LDA+U run on BaCu2O2 (space group I41/amd, tetragonal), biaxially strained by -4.5% in the (100) plane finished: volume = 15 Å³/atom; vs measured: unstrained BaCu2O2 (I41/amd): volume = 16.48 Å³/atom (diffraction)
DFT-PBE run on ordered Mg0.5Zn0.5O (space group P-4m2, tetragonal), biaxially strained by +1.2% in the (100) plane finished: lowest optical phonon at the zone centre (negative if imaginary) = 178.0 cm⁻¹